Computed values

Q: What does HSE06 give for NaBiTi2O6 (space group P4/mmm)?
A: The calculated smallest direct gap is 3.775 eV.
When Na0.5Bi0.5TiO3 (alloy, R3c) is measured, the optical gap is 3.03 eV (ceramic, direct-gap Tauc extrapolation, UV-visible Tauc plot).

Task: estimate the PET-OMat-S (machine-learned potential) result for SrFePt (space group Imma) (+1.2% uniaxial strain along [100]).
Answer: energy relative to the unstrained cell 1.010 meV/atom and uniaxial stress, positive in tension 1.294 GPa

Q: What does r2SCAN+rVV10 give for 2H-WS2 (space group P63/mmc) (+3% (0001) biaxial strain)?
A: The calculated smallest direct gap is 1.528 eV.
When unstrained WS2 (P63/mmc) is measured, the smallest direct gap is 2.0 eV (300 K, A exciton transition energy, exciton binding not added).

Q: What does PBEsol give for Ba2TiPbO6 (space group Amm2) (-1.5% uniaxial strain along [100])?
A: The energy relative to the unstrained cell is 1.831 meV/atom and the uniaxial stress, positive in tension is -2.699 GPa.

Task: estimate the WC result for KPbCl3 (space group Pm-3m).
Answer: hole mass (harmonic mean over directions) 0.172 m_e

Q: What does PBE+D3(BJ) give for GaS (space group R-3m) (-1% uniaxial strain parallel to [1-100])?
A: The lattice constant a is 3.592 Å, the lattice constant c is 23.12 Å, the density is 3.900 g/cm³, the mean distance to the nearest neighbour is 2.350 Å, the shortest distance from S to its first shell of neighbours is 2.350 Å and the longest distance from S to its first shell of neighbours is 2.356 Å.
When unstrained GaS (3-layer polytype, R-3m) is measured, a = 3.605, c = 23.45 Å (powder X-ray diffraction). When unstrained GaS (hexagonal (lamellar), P63/mmc) is measured, the density is 3.86 g/cm³.

Q: What does PET-OMat-S (machine-learned potential) give for In2Cu (space group Fm-3m)?
A: The longitudinal speed of sound in a polycrystal is 3.354 km/s, the transverse speed of sound in a polycrystal is 1.708 km/s and the elastic Debye temperature is 204.8 K.

Q: What does PBE+D3(BJ) give for ZrTiS2Se2 (space group Pm)?
A: The lattice constant a is 5.781 Å, the lattice constant b is 3.556 Å, the lattice constant c is 6.160 Å, the density is 4.735 g/cm³, the mean distance to the nearest neighbour is 2.494 Å and the β of the conventional cell is 90.11 °.

Task: estimate the PBEsol result for CdBeSeTe (space group P3m1).
Answer: volume 25 Å³ per atom

Q: What does GLLB-SC give for CdSn2O5 (space group Cmcm)?
A: The calculated smallest direct gap is 2.049 eV.

Q: What does PBE give for LiAg3Cl2Br2 (space group P4mm)?
A: The mean electron mass is 0.26 electron masses.

Task: estimate the r2SCANh result for Li3VO4 (space group Pmn21) (-0.8% uniaxial strain along [010]).
Answer: calculated band gap 5.2 eV
When unstrained Li3VO4 (Pmn21) is measured, the optical gap is 3.87 eV (single crystal, UV-visible transmission edge).

Task: estimate the HSE06@PBE result for SnZn2SeTe2 (space group Cm).
Answer: calculated band gap 0.6 eV

Task: estimate the HSE06@PBE result for In3GaSe4 (space group P3m1) (+1% uniaxial strain parallel to [11-20]).
Answer: calculated band gap 0.9 eV

Task: estimate the r2SCAN result for GaAlInP3 (space group Cm).
Answer: mean electron mass 0.28 electron masses

Q: What does rev-vdW-DF2 give for Pb3Si3C4Ge2 (space group P3m1) (uniaxially strained by -3% along [1-100], zero transverse strain)?
A: The density of states within about 0.4 eV of the Fermi level is 0.192 states/eV per atom, the energy relative to the unstrained cell is 8.343 meV/atom and the uniaxial stress, positive in tension is -5.153 GPa.

Q: What does PBE give for YAgO2 (space group P63/mmc) (+3.6% biaxial strain in the (0001) plane)?
A: The calculated smallest direct gap is 2.684 eV.

Q: What does PBEsol give for Ca2ZnH6 (space group I4/mmm)?
A: The calculated band gap is 0.5 eV.

Task: estimate the PBE+D3(BJ) result for Sn2SeTe3 (space group P3m1).
Answer: volume 29 Å³ per atom

Q: What does PBE give for Hf3SnO8 (space group I-42m) (remark: without LO-TO splitting)?
A: The top optical phonon is 687 cm⁻¹.

Q: What does SevenNet-l3i5 (machine-learned potential) give for InAlGa2O6 (space group Cm) (+3.6% uniaxial strain parallel to [100])?
A: The volume is 11 Å³ per atom.

Task: estimate the EAM (force field) result for Fe3Pt2Pd3Ni4 (space group P2/m).
Answer: volume 13 Å³ per atom

Task: estimate the r2SCAN result for Cd5S2SeTe2 (space group R3m) (uniaxially strained by -2.25% along [0001], zero transverse strain).
Answer: energy relative to the unstrained cell 3.788 meV/atom and uniaxial stress, positive in tension -1.825 GPa

Task: estimate the PET-OMat-S (machine-learned potential) result for In4P2NSb (space group R3m) (+1% (0001) biaxial strain).
Answer: volume 26 Å³ per atom